Simulation summary

HfPdCuSi2 (space group I-4m2) by DFT-PBEsol (remark: without LO-TO splitting) -> top optical phonon 545 cm⁻¹
tetragonal SnCuNiPd (space group I-4m2) by SevenNet-0 (machine-learned potential) (remark: without LO-TO splitting) -> top optical phonon 187 cm⁻¹
MgCdS2 (space group P4/mmm) by PET-OMAD-S (machine-learned potential) (remark: without LO-TO splitting) -> top optical phonon 276 cm⁻¹
trigonal ordered HgS0.5Te0.5 (space group P3m1) by DFT-PBEsol (remark: without LO-TO splitting) -> top optical phonon 258 cm⁻¹
delafossite CuLaO2 (space group R-3m), biaxially strained by +2.4% in the (0001) plane, cell otherwise fixed by DFT-HSE06 (remark: without LO-TO splitting) -> top optical phonon 618 cm⁻¹ [measured: unstrained CuLaO2 (3-layer polytype, R-3m): highest zone-centre phonon = 652 cm⁻¹ (powder, Raman)]
rhombohedral Sc2GeSe (space group R-3m), under +2.25% shear between [0001] and [1-100] by SevenNet-l3i5 (machine-learned potential) (remark: without LO-TO splitting) -> top optical phonon 193 cm⁻¹
rock-salt TaC (space group Fm-3m), -1.5% uniaxial strain along [111] by DFT-r2SCAN (remark: without LO-TO splitting) -> top optical phonon 553 cm⁻¹
monoclinic ZrCu2Te3 (space group C2/m), pressure: 4 GPa by DFT-PBEsol (remark: without LO-TO splitting) -> top optical phonon 251 cm⁻¹
monoclinic Bi2Pd8PtNi (space group C2/m), pressure: 1.5 GPa by DFT-PBEsol (remark: without LO-TO splitting) -> top optical phonon 207 cm⁻¹
tetragonal MgNbTi2 (space group P4/mmm) by DFT-PBEsol (remark: without LO-TO splitting) -> top optical phonon 277 cm⁻¹
hexagonal Zn3Au2Sc3 (space group P-62m) by DFT-PBEsol (remark: without LO-TO splitting) -> top optical phonon 255 cm⁻¹
rhombohedral Al2In3P3As2 (space group R3m), pressure: 6 GPa by DFT-HSE06 (remark: without LO-TO splitting) -> top optical phonon 478 cm⁻¹
tetragonal CuPdSrGe2 (space group I-4m2), pressure: 8 GPa by DFT-PBEsol (remark: without LO-TO splitting) -> top optical phonon 244 cm⁻¹
RbCdLaF6 (space group P312) by DFT-r2SCAN (remark: without LO-TO splitting) -> top optical phonon 420 cm⁻¹
In5N2P2As (space group R3m) by DFT-PBEsol (remark: without LO-TO splitting) -> top optical phonon 517 cm⁻¹
cubic Ra2NaO6I (space group Fm-3m) by r2SCAN+D3(BJ) (remark: without LO-TO splitting) -> top optical phonon 702 cm⁻¹
orthorhombic Ni2Sc2Ge (space group Immm), +3% isotropic strain within the (010) plane by PET-OMAD-S (machine-learned potential) (remark: without LO-TO splitting) -> top optical phonon 269 cm⁻¹
monoclinic PdNi5B6 (space group Cm) by PET-OMat-S (machine-learned potential) (remark: without LO-TO splitting) -> top optical phonon 740 cm⁻¹
hexagonal BeCsAs (space group P-6m2) by MACE-MPA-0 (machine-learned potential) (remark: without LO-TO splitting) -> top optical phonon 464 cm⁻¹
MgAg2SnS4 (space group P-42m), -3% biaxial strain in the (001) plane by PET-OMat-S (machine-learned potential) (remark: without LO-TO splitting) -> top optical phonon 352 cm⁻¹
hexagonal MoN (space group P63/mmc), +0.5% uniaxial strain parallel to [0001] by DFT-HSE06 (remark: without LO-TO splitting) -> top optical phonon 638 cm⁻¹
CaF2-type NiSi2, -0.75% isotropic strain within the (110) plane by DFT-r2SCAN (remark: without LO-TO splitting) -> top optical phonon 346 cm⁻¹
tetragonal Co2TaB2 (space group I4/mmm), -2.25% isotropic strain within the (110) plane by SevenNet-l3i5 (machine-learned potential) (remark: without LO-TO splitting) -> top optical phonon 841 cm⁻¹
orthorhombic Al4N2AsSb (space group Pmm2) by DFT-HSE06 (remark: without LO-TO splitting) -> top optical phonon 655 cm⁻¹